Calculated properties

PET-OMat-S (machine-learned potential) run on PdCo6Rh (P-6m2) finished: lowest optical phonon at the zone centre (negative if imaginary) = 100.5 cm⁻¹
LAK run on Mo3NbCN3 (P3m1) (remark: doubtful: it includes the strain energy of another functional's geometry) finished: formation energy = -0.46 eV per atom
PBEsol run on NaO2Br (C2/c) finished: hole mass (harmonic mean over directions) = 3.285 m_e, shear modulus (Hill average) = 13.23 GPa, Young's modulus (Hill average) = 34.04 GPa, Poisson's ratio (Hill average) = 0.286, longitudinal speed of sound in a polycrystal = 3.494 km/s
r2SCAN-L run on Ti6O (P-31c), +2% biaxial strain in the (0001) plane, other dimensions held finished: calculated band gap = 0.00 eV
r2SCAN run on AlIn2Mn5 (I4/mmm) (remark: doubtful: it relaxed to a cell whose proportions differ from the given one's by over 8%) finished: density of states within about 0.2 eV of the Fermi level = 0.682 states/eV per atom, spin polarisation near the Fermi level = -49.46 %, largest spin moment on one atom = 3.832 μB, orbital moment of the most magnetic element = 0.008 μB
PBEsol run on Sr2CaSnO (P4/mmm) finished: formation energy = -1.61 eV per atom
r2SCAN run on In3ZnAsSe4 (P1), P1 order with 44% unlike pairs finished: calculated band gap = 1.21 eV
TM run on NiPtSi2 (Pmc21) finished: volume = 13.2 Å³ per atom
HSE06 run on AlPd2 (P6_3/mmc) finished: density of states within about 0.2 eV of the Fermi level = 0.222 states/eV per atom
PET-MAD-S 1.6 (machine-learned potential) run on TcNa2F6 (P-3m1) finished: formation energy = -2.51 eV per atom
B3PW91 run on Al3In4P6Sb (R3m) finished: calculated band gap = 1.51 eV
MS0 run on B19 PtMo finished: density of states within about 0.2 eV of the Fermi level = 0.603 states/eV per atom, mean Fermi velocity = 4.190 10⁵ m/s
vdW-DF2 run on zinc carbodiimide (R-3m), +1% uniaxial strain along [1-100] finished: volume = 11.8 Å³ per atom [observed: unstrained ZnCN2 (I-42d): volume 13.16 Å³/atom (293 K, diffraction)]
MS-PBEl run on alpha-tungsten monocarbide, +1.5% biaxial strain in the (11-20) plane, other dimensions held finished: density of states within about 0.2 eV of the Fermi level = 0.138 states/eV per atom, energy relative to the unstrained cell = 14.27 meV/atom, mean in-plane stress, positive in tension = 14.44 GPa
PBEsol run on Ge3Sn3Se4Te2 (C2/m) finished: volume = 25.7 Å³ per atom
rVV10 run on C18H10S4 (P-1), at 6 GPa finished: volume = 9.6 Å³ per atom
PBEsol run on Ga2Fe5Si (I4/mmm), -1.5% biaxial strain in the (001) plane finished: lattice constant a = 3.875 Å, lattice constant c = 11.48 Å, density = 8.606 g/cm³, mean distance to the nearest neighbour = 2.382 Å, shortest distance from Si to its first shell of neighbours = 2.358 Å, longest distance from Si to its first shell of neighbours = 2.358 Å
MS0 run on Sn2Mn3Se2 (R-3m), no spin finished: density of states within about 0.4 eV of the Fermi level = 0.695 states/eV per atom
HSE06@PBE run on thallium indium selenide (I4/mcm), on the lattice of TlInTe2 finished: calculated smallest direct gap = 1.556 eV [observed: unstrained TlInSe2 (TlSe type, I4/mcm): smallest direct gap 1.36 eV (single crystal, forbidden direct transition fit, optical absorption)]
HSE06 run on Pt2NiCo (P-1) finished: volume = 13.8 Å³ per atom
r2SCAN run on CuV3N (Pm-3m) finished: density of states within about 0.2 eV of the Fermi level = 0.947 states/eV per atom, shear modulus (Hill average) = 78.57 GPa, Young's modulus (Hill average) = 211.9 GPa, elastic constant C11 = 358.9 GPa, elastic constant C12 = 169.3 GPa, elastic constant C44 = 69.31 GPa
PBEsol run on V2TiC2 (Immm) (remark: without LO-TO splitting) finished: highest zone-center phonon frequency = 709 cm⁻¹
r2SCAN run on ordered Hf1.5Zr0.5CS (P-3m1) finished: volume = 15.0 Å³ per atom
B3PW91 run on ordered Ga0.2Al0.8As (I-4m2) finished: calculated smallest direct gap = 2.533 eV